DFT results

We ran PET-MAD-S 1.6 (machine-learned potential) on InAu3Sc4 (R-3m) and found that its average volume per atom is 20.1 A^3/atom.
When ordered ZnTe0.75Se0.25 (R-3m) is calculated with PET-MAD-S 1.6+D3(BJ) (machine-learned potential), the average volume per atom is 26.2 A^3/atom.
We ran optB88-vdW on Ca3Cd4 (Immm) and found that its average volume per atom is 27.2 A^3/atom.
We ran SevenNet-0 (machine-learned potential) on Ga3La3Ge (Imm2) and found that its average volume per atom is 26.4 A^3/atom.
When Al2InPSb2 (Imm2) is calculated with MS-PBEl, the average volume per atom is 28.4 A^3/atom.
When Hf2Ge (I4/mcm) is calculated with DFT (r2SCAN), the average volume per atom is 19.1 A^3/atom.
We ran hybrid DFT (HSE06) on ordered Ga0.2Al0.8P0.4As0.6 (R3m) and found that its average volume per atom is 21.9 A^3/atom.
We ran N12 on ordered Mg0.5Cd0.5Se (Cm) and found that its average volume per atom is 27.0 A^3/atom.
We ran MACE-MPA-0 (machine-learned potential) on LaAc (P4/mmm) and found that its average volume per atom is 41.1 A^3/atom.
We ran DFT (PBEsol) on Au2Ni2Y3 (P-1) and found that its average volume per atom is 20.4 A^3/atom.
When La4AuAg2Ga (R-3m) is calculated with r²SCAN+SOC, the average volume per atom is 27.2 A^3/atom.
We ran DFT (PBEsol) on Co4RuHf (F-43m) and found that its average volume per atom is 12.3 A^3/atom.
We ran DFT (r2SCAN) on MgSrBaS2Br2 (Cmcm) and found that its average volume per atom is 28.3 A^3/atom.
We ran rev-vdW-DF2 on Bi3ScSe4TeS (Cm) and found that its average volume per atom is 28.3 A^3/atom.
We ran DFT (r2SCAN) on CsBH4 (F-43m) and found that its average volume per atom is 16.5 A^3/atom.
We ran r²SCAN+rVV10 on O1-NiO2 (P-3m1) and found that its average volume per atom is 9.6 A^3/atom.
When ordered Al0.25In0.5Ga0.25Te0.25Se0.25S0.5 (Pm) is calculated with AM05, the average volume per atom is 25.0 A^3/atom.
We ran DFT (PBEsol) on Ru5Nb2Ti3 (P2/m) and found that its average volume per atom is 14.7 A^3/atom.
We ran hybrid DFT (HSE06) on Zn6AuCu2Ta3 (Cmmm) and found that its average volume per atom is 15.0 A^3/atom.
When AuCsS (Cmcm) is calculated with DFT (PBEsol), the average volume per atom is 32.5 A^3/atom.
When Sc5FeZn4 (P4/mmm) is calculated with DFT (PBEsol), the average volume per atom is 17.2 A^3/atom.
When ordered Hf0.5Ti0.5Se2 (P2/m) is calculated with rev-vdW-DF2, the average volume per atom is 23.1 A^3/atom.
We ran DFT (r2SCAN) on CuLaMg (P-62m) and found that its average volume per atom is 23.9 A^3/atom.
We ran DFT (PBEsol) on La4AlGa3 (C2/m) and found that its average volume per atom is 24.5 A^3/atom.
When AlGaAgNaO4 (I-4) is calculated with MACE-MPA-0 (machine-learned potential), the average volume per atom is 13.4 A^3/atom.
When ordered Sn0.25Si1.75C (Cm) is calculated with DFT (PBEsol), the average volume per atom is 13.5 A^3/atom.
When AgCuSr2Ba2Sb2 (P-4m2) is calculated with PET-OMat-S+D3(BJ) (machine-learned potential), the average volume per atom is 32.0 A^3/atom.
When In2Au3Sb2 (P-1) is calculated with SevenNet-l3i5 (machine-learned potential), the average volume per atom is 24.8 A^3/atom.
We ran DFT (PBEsol) on FrAgSnCl6 (P312) and found that its average volume per atom is 34.2 A^3/atom.
We ran DFT (PBEsol) on NiRh4Fe (Pm) and found that its average volume per atom is 12.9 A^3/atom.
When SnAg3Sb (P2_1/m) is calculated with PET-OMat-S (machine-learned potential), the average volume per atom is 22.1 A^3/atom.
When orthorhombic InAgSe2 is calculated with DFT (PBEsol), the average volume per atom is 27.3 A^3/atom. Experiment gives InAgSe2 (I-42d) a volume of 27.27 Å³/atom (diffraction).